First-principles data

r2SCAN, from the optical spectrum run on Zr2Co3Ge4 (space group Cmce) finished: plasma frequency ω_p of the free electrons = 2.23 eV
r2SCAN, from the optical spectrum run on Hf2GeAs3 (space group #115), wavelength: 633, thickness: 10 finished: plasma frequency ω_p of the free electrons = 4.17 eV
r2SCAN, from the optical spectrum run on CdAl5O8 (space group #216) finished: plasma frequency ω_p of the free electrons = 3.01 eV
r2SCAN+rVV10, from the optical spectrum run on B8 beryllium telluride finished: plasma frequency ω_p of the free electrons = 2.51 eV
r2SCAN+rVV10, from the optical spectrum run on Ta2Se (space group P63/mmc) finished: plasma frequency ω_p of the free electrons = 4.71 eV
r2SCAN, from the optical spectrum run on rock-salt ZrN (space group Fm-3m) finished: plasma frequency ω_p of the free electrons = 8.89 eV [measured: ZrN (Fm-3m): plasma energy 7.35 eV (film, 295 K, Drude-Lorentz fit to published optical spectra)]
r2SCAN, from the optical spectrum run on Ta3Ir4Al (space group #123) finished: plasma frequency ω_p of the free electrons = 4.47 eV
r2SCAN, from the optical spectrum run on MnCo2Al4 (space group #166) finished: plasma frequency ω_p of the free electrons = 4.11 eV